Calculated properties

In experiments on unstrained SnTe (Fm-3m), the volume is 31.55 Å³/atom (diffraction). rock-salt tin monotelluride (Fm-3m) (under biaxial strain of +1% in the (001) plane) was studied in PET-OMat-S (machine-learned potential), where its volume per atom equals 33 Å^3/atom.
IrPtSi2 (P2_1/m) (under biaxial strain of -0.75% in the (001) plane) was studied in PET-OMAD-S (machine-learned potential), where its volume per atom equals 14 Å^3/atom.